Simulation summary

Calculations on anti-ThCr2Si2-type Ce2BiO2 (I4/mmm) with DFT-PBE yield a unit-cell parameter a of 4.029 Å, a c lattice constant of 13.14 Å, a crystal density of 8.115 g/cm^3, a mean nearest-neighbour (NN) spacing of 2.581 Å and a shortest interatomic contact of 2.343 Å. Experiment gives it a = 4.034 Å (powder).
Calculations on a (001)-oriented surface of TiNbCu2 (No. 10) (8.8 Å thin film) with PW91 (remark: doubtful: it includes the strain energy of another functional's geometry) yield an E_surf of 1.93 J m⁻².